Q: What does PET-MAD-S 1.6+D3(BJ) (machine-learned potential) give for ordered MoS₁.₅Se₀.₅ (space group Pmm2)?
A: The formation energy from the elements is -1.0 eV per atom.

Q: What does rev-vdW-DF2 give for ZnSiN₂ (zinc silicon nitride) (space group P6̄m2) (at 8 GPa)?
A: The volume change is -9.107 %.

Task: estimate the DFT (PBE) result for Sc₂MnIr₅B₂ (space group P4/mbm).
Answer: cell volume per atom 14 Å^3/atom

Task: estimate the rev-vdW-DF2 result for BiTaTe4 (space group P-6m2).
Answer: computed band gap E_g 0.0 eV

Task: estimate the LAK result for CuZn₂ScS₄ (space group I4̄2m).
Answer: conduction-band effective mass 0.75 m₀

Task: estimate the r2SCAN+rVV10 result for ordered W₀.₅Mo₀.₅Te₂ (space group P6̄m2) (at 1.5 GPa) (remark: without LO-TO splitting).
Answer: ω_max(Γ) 294 cm^-1

Q: What does PET-OMat-S (machine-learned potential) give for ordered W₀.₅Mo₀.₅O₃ (space group P4/mmm)?
A: The Hill-averaged shear modulus G_H is 127.3 GPa, the modulus of elasticity (Hill average) is 316.8 GPa, the elastic stiffness coefficient c11 is 561.9 GPa, the elastic stiffness coefficient c12 is 29.41 GPa, the elastic stiffness coefficient c13 is 28.08 GPa and the elastic stiffness coefficient c33 is 561.4 GPa.

Task: estimate the r2SCAN meta-GGA result for PbSi₄ (space group Cm) (on the lattice of SnSi4).
Answer: D(E) averaged from about 0.2 eV below to about 0.2 eV above E_F 0.108 states/eV per atom

Task: estimate the DFT-LDA result for ordered W₀.₂₅Mo₀.₇₅S₂ (space group P6̄m2) (+0.75% uniaxial strain along [11-20]) (remark: doubtful).
Answer: conduction-band effective mass 0.59 m₀

Task: estimate the DFT (PBEsol) result for ordered PbGe₀.₅Si₀.₅O₄ (space group Pmmm).
Answer: cell volume per atom 12 Å^3/atom

Task: estimate the DFT (PBE) result for MnP4 (space group I4/mmm) (started as I4/mmm) (remark: not the ground state).
Answer: net magnetization 0.3 μB per atom

Task: estimate the r2SCAN meta-GGA result for ZnTiAg2 (space group Fm-3m).
Answer: formation energy from the elements 0.0 eV per atom

Q: What does PET-OMat-S (machine-learned potential) give for RhCu₂Al₃ (space group Fmm2) (at 5 GPa)?
A: The cell volume per atom is 14 Å^3/atom.

Task: estimate the DFT (PBE) result for NiAsSe (space group P2₁3) (at 4 GPa).
Answer: cell parameter a 5.808 Å, theoretical density 7.208 g/cc, average nearest-neighbour interatomic distance 2.405 Å, min. As–1NN distance 2.394 Å, largest As–ligand distance in the first coordination shell 2.484 Å and volume change -3.556 %
Measurements on NiAsSe (P213) at ambient pressure find a = 5.845 Å. Measurements on NiAsSe (jolliffeite, Pa-3) at ambient pressure find a density of 7.1 g/cm³.

Q: What does LAK give for WReO₆ (space group P4/mmm) (remark: doubtful: it includes the strain energy of another functional's geometry)?
A: The formation energy from the elements is -2.0 eV per atom.

Task: estimate the DFT (PBE) result for KLaHf₂O₆ (space group Amm2) (at 4 GPa).
Answer: computed direct band gap 3.790 eV

Task: estimate the DFT (PBEsol) result for YInAlN3 (space group I4mm).
Answer: cell parameter a 3.297 Å, cell parameter along the c axis 13.30 Å, theoretical density 6.266 g/cc, average nearest-neighbour interatomic distance 2.090 Å, min. In–1NN distance 2.124 Å and largest In–ligand distance in the first coordination shell 2.459 Å

Q: What does DFT (PBEsol) give for ordered Na₀.₅Li₀.₅Se (space group P6̄m2) (remark: doubtful: the gap is so narrow that the bands may be inverted)?
A: The hole eff. mass (directional harmonic avg.) is 0.923 m₀.

Task: estimate the r2SCAN meta-GGA result for B2 rhodium aluminide (space group Pm3̄m) (at 6 GPa).
Answer: D(E) averaged from about 0.2 eV below to about 0.2 eV above E_F 0.227 states/eV per atom, average band velocity magnitude at E_F 6.361 10⁵ m/s and melting point 2999 K
In the lab, RhAl (Pm-3m) at ambient pressure shows a melting point of 2333 K (phase-diagram study by thermal analysis).

Q: What does DFT-LDA give for Ni₂OSI₂ (space group Pmm2) (+2.4% shear strain between [010] and [001])?
A: The D(E) averaged from about 0.2 eV below to about 0.2 eV above E_F is 0.547 states/eV per atom.

Task: estimate the DFT-LDA result for MgZn2O3 (space group P3m1).
Answer: static relative permittivity 8

Q: What does PBE0@PBE give for a 2D form of PbO (lead(II) oxide)?
A: The computed band gap E_g is 4.2 eV.

Q: What does DFT (PBE) give for L10 NiFe (space group P4/mmm) (+3% biaxial strain in the (110) plane)?
A: The net magnetization is 1.6 μB per atom.
In experiments on unstrained Fe0.5Ni0.5 (alloy, Fm-3m), the saturation moment per atom is 1.65 μB (magnetisation).

Task: estimate the DFT (PBE) result for ordered W₀.₅Mo₀.₅SSe (space group P6̄m2) (remark: doubtful: it includes the strain energy of another functional's geometry).
Answer: formation energy from the elements -0.7 eV per atom